{"formula": "GaB₂Sb₃", "sg": "Imm2, #44", "xc": "PBEsol+D3(BJ)", "remark": "doubtful: it includes the strain energy of another functional's geometry", "formation enthalpy [eV/atom]": 0.30}
{"formula": "Au₅Al₃", "sg": "P4/mmm, #123", "xc": "DFT (r2SCAN)", "a [Å]": 3.400, "cell length c [Å]": 11.36, "ρ_calc [g/cm3]": 13.47, "mean NN distance [Å]": 2.719}
{"formula": "Hg3Bi3Te5Se", "sg": "Cm", "xc": "DFT (r2SCAN)", "remark": "doubtful: the cells may differ in a second way, such as a distortion that only some of them made, so their differences needn't come from the stated change", "VRH shear modulus G [GPa]": 13.50, "VRH Young's modulus [GPa]": 35.45}
{"formula": "SiTe3", "sg": "P4/mmm", "xc": "DFT (r2SCAN)", "remark": "doubtful", "density of electronic states g(E) within roughly 0.2 eV on either side of the Fermi level [states/eV per atom]": 0.449, "Fermi velocity averaged over the Fermi surface [10⁵ m/s]": 9.829}
{"formula": "Zn₂GeSiN₄", "sg": "I4̄2m, #121", "xc": "PET-OMat-S (machine-learned potential)", "formation enthalpy [eV/atom]": -0.48}
{"formula": "Cs₃H₂F", "sg": "P3̄m1, #164", "xc": "DFT (PBEsol)", "formation enthalpy [eV/atom]": -1.02}
{"formula": "La3Pt2AuIn3", "sg": "P-62m", "xc": "SevenNet-l3i5 (machine-learned potential)", "elastic tensor component C44 [GPa]": 21.59, "isotropic Poisson ratio (VRH)": 0.395, "polycrystalline longitudinal sound velocity [km/s]": 3.250, "polycrystalline shear wave velocity [km/s]": 1.357, "ΘD (elastic) [K]": 156.6}
{"formula": "ZrTaNbSb", "sg": "I4/mmm, #139", "xc": "DFT (PBEsol)", "lowest ω_opt(Γ) (< 0 if imaginary) [1/cm]": 83.04}
{"formula": "La₂AgSi", "sg": "Fm3̄m, #225", "xc": "DFT (r2SCAN)", "a [Å]": 7.529, "ρ_calc [g/cm3]": 6.440, "mean NN distance [Å]": 3.260}
{"formula": "Hg3S2Se", "sg": "P63mc", "xc": "DFT (PBEsol)", "volume per atom [Å³/atom]": 26.7}
{"formula": "Ge₃C₂", "sg": "I4̄m2, #119", "case": "at 2 GPa", "xc": "rev-vdW-DF2", "volume per atom [Å³/atom]": 14.1}
{"formula": "CrPt₄RhP", "sg": "P4/mmm, #123", "xc": "PET-OMat-S (machine-learned potential)", "volume per atom [Å³/atom]": 15.0}
{"formula": "UCdO4", "sg": "Cmmm", "case": "+0.8% uniaxial strain along [001]", "xc": "SCAN", "strain-induced change in total energy [meV/atom]": 1.187, "uniaxial stress (tension positive) [GPa]": 2.098}
{"formula": "Pd₅Cu₃", "sg": "P4/mmm, #123", "xc": "hybrid DFT (HSE06)", "volume per atom [Å³/atom]": 13.9}
{"formula": "SrCaFeH₆", "sg": "F4̄3m, #216", "xc": "DFT (PBEsol)", "lowest ω_opt(Γ) (< 0 if imaginary) [1/cm]": 174.0, "signed birefringence (nε − nω)": 0.000}
{"formula": "FeNb₂TeS₅", "sg": "Cm, #8", "xc": "DFT (r2SCAN)", "remark": "doubtful: it includes the strain energy of another functional's geometry", "formation enthalpy [eV/atom]": -0.85}
{"formula": "Pb2Bi2S7", "sg": "Imma", "xc": "MACE-MPA-0 (machine-learned potential)", "volume per atom [Å³/atom]": 27.0}
{"formula": "SnPb₄Se₅", "sg": "R3̄m, #166", "xc": "DFT (r2SCAN)", "formation enthalpy [eV/atom]": -0.63}
{"formula": "KVHFI2", "sg": "Pmmm", "xc": "PBEsol+DMFT", "largest local d moment surviving at long times in the paramagnet [Bohr magnetons]": 2.136, "max. instantaneous d moment [Bohr magnetons]": 2.351}
{"formula": "BaLaFeTaO₆", "sg": "I4̄, #82", "xc": "hybrid DFT (HSE06)", "net magnetic moment μ [μB per atom]": 0.40}
{"formula": "MnSn₃O₈", "sg": "R3̄m, #166", "xc": "rev-vdW-DF2", "formation enthalpy [eV/atom]": -1.63}
{"formula": "ZrHfSnTe₆", "sg": "P3m1, #156", "xc": "r²SCAN+rVV10", "bulk modulus B0 [GPa]": 27}
{"formula": "Ba₂Ag₄CuGe₃", "sg": "P4̄m2, #115", "case": "+1.5% biaxial strain in the (001) plane", "xc": "SCAN", "remark": "doubtful", "density of electronic states g(E) within roughly 0.2 eV on either side of the Fermi level [states/eV per atom]": 0.386}
{"formula": "LaMnGe", "sg": "Pmmn, #59", "case": "spins up-up-down-down", "xc": "DFT (r2SCAN)", "density of electronic states g(E) within roughly 0.4 eV on either side of the Fermi level [states/eV per atom]": 0.647, "highest spin moment of any atom [Bohr magnetons]": 3.909, "experimental value": "LaMnGe (P4/nmm): ordered moment 2.41 μB (for Mn, 280 K, neutron powder diffraction)"}
{"formula": "α-Zr", "sg": "P63/mmc", "xc": "DFT (LDA)", "density of electronic states g(E) within roughly 0.2 eV on either side of the Fermi level [states/eV per atom]": 1.129, "Fermi velocity averaged over the Fermi surface [10⁵ m/s]": 2.928}
{"formula": "Ga₆Se₃S₂", "sg": "R3̄m, #166", "xc": "DFT (LDA)", "density of electronic states g(E) within roughly 0.4 eV on either side of the Fermi level [states/eV per atom]": 0.202}
{"formula": "Zr₅Zn₂Al", "sg": "I4/mmm, #139", "xc": "hybrid DFT (HSE06)", "density of electronic states g(E) within roughly 0.2 eV on either side of the Fermi level [states/eV per atom]": 0.720, "VRH shear modulus G [GPa]": 38.45, "VRH Young's modulus [GPa]": 102.4, "elastic tensor component C11 [GPa]": 149.0, "elastic tensor component C12 [GPa]": 72.07, "elastic tensor component C13 [GPa]": 89.90}
{"formula": "Co6Fe3Al2In", "sg": "Immm", "case": "-2.25% uniaxial strain along [100], other dimensions held", "xc": "hybrid DFT (HSE06)", "density of electronic states g(E) within roughly 0.4 eV on either side of the Fermi level [states/eV per atom]": 0.302, "spin polarisation of the electronic states near the Fermi level [%]": -19.56, "highest spin moment of any atom [Bohr magnetons]": 3.195}
{"formula": "CaK₂Se₂", "sg": "P3̄m1, #164", "case": "+1.6% biaxial strain in the (10-10) plane, other dimensions held", "xc": "DFT (PBEsol)", "strain-induced change in total energy [meV/atom]": 1.584, "avg. in-plane stress (+ = tension) [GPa]": 0.757}
{"formula": "SrSbAsO6", "sg": "P312", "case": "+4.5% shear strain between [1-100] and [0001]", "xc": "DFT (r2SCAN)", "optical transition energy (median) [eV]": 10.65, "strain-induced change in total energy [meV/atom]": 3.935, "shearing stress [GPa]": 2.061}
{"formula": "TaIrGe", "sg": "P4̄3m, #215", "xc": "r²SCAN+SOC", "calculated energy band gap [eV]": 0.00, "experimental value": "TaIrGe (cubic half-Heusler (LiAlSi-type), F-43m): band gap 1.64 eV (ceramic, 300 K, UV-vis diffuse reflectance)"}
{"formula": "Al₃B₃P₄As₂", "sg": "P3m1, #156", "xc": "hybrid DFT (HSE06)", "bulk modulus B0 [GPa]": 107}